Simulation summary

We ran PBEsol on ZrSn2SiO8 [C2/m] (remark: doubtful: it includes the strain energy of another functional's geometry) and found that its formation energy from the elements is -2.32 eV/atom.
When hexagonal V₃NbS₄Se₄ [P6̄m2, hexagonal] is calculated with PBE+D3(BJ), the formation energy from the elements is -0.89 eV/atom.
We ran rev-vdW-DF2 on hexagonal MoSbI [P6̄m2, hexagonal] and found that its formation energy from the elements is 0.18 eV/atom.
When Ca2PbSnF8 [P4mm] is calculated with PET-MAD-S 1.6+D3(BJ) (machine-learned potential), the formation energy from the elements is -3.27 eV/atom.
We ran rev-vdW-DF2 on trigonal Ge₂InSbTe₅ [P3̄m1, trigonal] and found that its formation energy from the elements is -0.14 eV/atom.
We ran SevenNet-l3i5 (machine-learned potential) on tetragonal YOF and found that its formation energy from the elements is -3.86 eV/atom. When YOF (R-3m) is measured, the formation enthalpy is -1235 kJ/mol, or -4.266 eV/atom (powder, 298 K, oxide melt drop solution calorimetry).
When tetragonal CaPd₂As₂ [I4/mmm, tetragonal] is calculated with r2SCAN, the formation energy from the elements is -0.81 eV/atom.
When tetragonal In₅N₂P₂As [I4̄m2, tetragonal] is calculated with MACE-MPA-0 (machine-learned potential), the formation energy from the elements is 0.01 eV/atom.
When trigonal CuZn₅O₆ [P3m1, trigonal] is calculated with PBE, the formation energy from the elements is -1.25 eV/atom.
We ran PBE+U on orthorhombic V₂MnO₃F₃ [Pmn2₁, orthorhombic] and found that its formation energy from the elements is -2.70 eV/atom.
We ran PBEsol on rhombohedral CoNi₃Si₄ [R3, rhombohedral] and found that its formation energy from the elements is -0.53 eV/atom.
When orthorhombic GaSbSeTe₂ [Imm2, orthorhombic] is calculated with PBEsol, the formation energy from the elements is -0.12 eV/atom.
When trigonal Cu₂GaAlO₄ [P3̄m1, trigonal] is calculated with PBE, the formation energy from the elements is -1.69 eV/atom.
We ran MACE-MPA-0 (machine-learned potential) on hexagonal InPb₂N [P6₃/mmc, hexagonal] and found that its formation energy from the elements is 0.37 eV/atom.
When tetragonal ZrHfN₂ [P4/mmm, tetragonal] is calculated with r2SCAN, the formation energy from the elements is -1.98 eV/atom.
When tetragonal CdZn₄Se₅ [I4̄m2, tetragonal] is calculated with PBE, the formation energy from the elements is -0.68 eV/atom.
We ran MACE-MPA-0 (machine-learned potential) on orthorhombic HfTiO₄ [Pmmn, orthorhombic] and found that its formation energy from the elements is -3.33 eV/atom. In the lab, HfTiO4 (orthorhombic alpha-PbO2 type, disordered, Pbcn) shows a formation enthalpy of -2034 kJ/mol (powder, 298 K, oxide-melt solution calorimetry with tabulated oxide enthalpies).
When GeSiO4 [P-6m2] is calculated with MACE-MPA-0 (machine-learned potential), the formation energy from the elements is -2.33 eV/atom.
We ran r2SCAN on WMo2VS8 [Imm2] (remark: doubtful: it includes the strain energy of another functional's geometry) and found that its formation energy from the elements is -0.98 eV/atom.
We ran PET-MAD-S 1.6 (machine-learned potential) on trigonal HfZrTiSe₆ [P3m1, trigonal] (remark: doubtful: it includes the strain energy of another functional's geometry) and found that its formation energy from the elements is -1.45 eV/atom.
We ran rSCAN on AuPd3In4 [P3m1] (remark: doubtful: it includes the strain energy of another functional's geometry) and found that its formation energy from the elements is -0.21 eV/atom.
When tetragonal LiAlHf₂O₆ [P4/mmm, tetragonal] is calculated with SevenNet-0 (machine-learned potential), the formation energy from the elements is -2.42 eV/atom.
We ran PBE on orthorhombic LaScAl₂O₆ [Imm2, orthorhombic] and found that its formation energy from the elements is -3.19 eV/atom.
We ran PBE+D3 on monoclinic Zn₆SeTe₅ [Cm, monoclinic] (remark: doubtful: it includes the strain energy of another functional's geometry) and found that its formation energy from the elements is -0.45 eV/atom.
We ran PBEsol on hexagonal LiLaF₄ [P6̄m2, hexagonal] and found that its formation energy from the elements is -3.50 eV/atom.
When rhombohedral ZnHgSSe [R3m, rhombohedral] is calculated with PET-OMat-S (machine-learned potential), the formation energy from the elements is -0.43 eV/atom.
When monoclinic Hf₂ZrCN₂ [C2, monoclinic] is calculated with PBE, the formation energy from the elements is -1.56 eV/atom.
When orthorhombic SnHfSi₂O₈ [Pmmm, orthorhombic] is calculated with SevenNet-0 (machine-learned potential), the formation energy from the elements is -2.38 eV/atom.
We ran PBE on rhombohedral Mg₃CdSnSiO₈ [R3m, rhombohedral] (remark: doubtful: it includes the strain energy of another functional's geometry) and found that its formation energy from the elements is -2.15 eV/atom.
When rhombohedral LaAl₃O₆ [R3, rhombohedral] is calculated with PBE, the formation energy from the elements is -2.99 eV/atom.
When tetragonal Sn₂CGe [P4̄m2, tetragonal] is calculated with revPBE, the formation energy from the elements is 0.64 eV/atom.
We ran PBEsol on Sr2BiTaO6 [P21/c] and found that its formation energy from the elements is -2.53 eV/atom.